tetragonal InRh₄ZrMg₂ (P4/mmm) by SCAN+rVV10 => formation energy -0.80 eV/atom
tetragonal Rb₂PoI₆ (I4/m) by SG4 (remark: doubtful) => hole mass (harmonic mean over directions) 1.088 m_e
orthorhombic RhNi₃Mn₂Sc₂ (Fmmm) by optB86b-vdW => magnetic moment 1.05 μB/atom
Zn2ZrTiN4 (P2/m) by DFT (PBEsol) (remark: doubtful) => mean electronic relative permittivity 12.05, long-wavelength refractive index (mean over directions) 3.471
BSi2As (I-42d) by HLE17 (remark: doubtful) => electron effective mass 0.35 m_e
trigonal Sr₂BaO₃ (P3̄m1) by DFT (r2SCAN) => electron effective mass 0.54 m_e
tetragonal Ru₃MoSi₂ (P4/mmm) by WC => density of states within about 0.2 eV of the Fermi level 0.403 states/eV per atom
cubic In₂PtPd (Fm3̄m) by DFT (LDA) => volume 16.9 Å³/atom
1T-palladium diselenide (P3̄m1), -2% strain applied along the [0001] axis by DFT (r2SCAN) (remark: without LO-TO splitting) => highest zone-center phonon 229 cm-1 [experimental value: unstrained PdSe2 (orthorhombic puckered pentagonal layered, Pbca): highest zone-centre phonon 271.5 cm⁻¹ (300 K, Raman)]
cubic Ba₂AlNbO₆ (barium aluminum niobate) (Fm3̄m), +2.4% strain applied along the [111] axis by HSE06+BSE => binding energy of the lowest direct exciton 0.756 eV, refractive index at 589 nm with excitons 2.261
rhombohedral LiAg₄I₅ (R3̄m), using the Na₄LiI₅ cell parameters by HISS+SOC => calculated band gap 2.59 eV
monoclinic NbLaCa₂O₆ (C2/m) by SevenNet-0 (machine-learned potential) => formation energy -3.01 eV/atom
rhombohedral Zn₆CdSe₇ (R3m) by DFT (PBEsol) => bulk modulus 62 GPa
orthorhombic FePt (iron platinum) (Amm2) by DFT (LDA) => density of states within about 0.2 eV of the Fermi level 0.887 states/eV per atom, spin polarisation near the Fermi level -61.35 %, largest spin moment on one atom 2.941 μB [experimental value: FePt (chemically ordered): ordered moment 2.8 μB (for Fe, neutron diffraction)]
Ag (elemental silver), biaxial ε∥ = +0.75%, (110) plane by EAM (force field) => volume 17.3 Å³/atom [experimental value: unstrained Ag (Fm-3m): volume 17.05 Å³/atom (293 K, diffraction)]
monoclinic H₄CrO₂Br₂ (C2/m) by PBEsol+DMFT => largest lasting moment of a d shell in the paramagnet 3.933 μB, largest instantaneous moment of a d shell 3.983 μB
ScAgGa (Cmcm) by HISS => volume 18.6 Å³/atom
monoclinic GaNaAs (C2/m) by DFT (LDA) => volume 22.2 Å³/atom
BaCaZn (I4mm) by rMS-RPBEl => formation energy -0.10 eV/atom
orthorhombic PdY (Cmcm) by DFT (PBEsol) => density of states within about 0.2 eV of the Fermi level 0.658 states/eV per atom
AlB2-type ZrB2 (P6/mmm), +1% biaxial strain in the (10-10) plane, other dimensions held by hybrid DFT (HSE06) (remark: without LO-TO splitting) => highest zone-center phonon 797 cm-1
Mo2Ru3 (I4/mmm) by DFT (PBEsol) => formation energy 0.26 eV/atom
rock-salt SnTe (Fm-3m), -1% biaxial strain in the (111) plane by PBEsol+SOC => energy relative to the unstrained cell 1.327 meV/atom, mean in-plane stress, positive in tension -0.690 GPa
double perovskite Sr2AlTaO6 (Fm-3m), +3% biaxial strain in the (110) plane, other dimensions held by DFT (r2SCAN) => lowest optical phonon at the zone centre (negative if imaginary) 52.86 cm⁻¹, mean electronic relative permittivity 4.009, long-wavelength refractive index (mean over directions) 2.002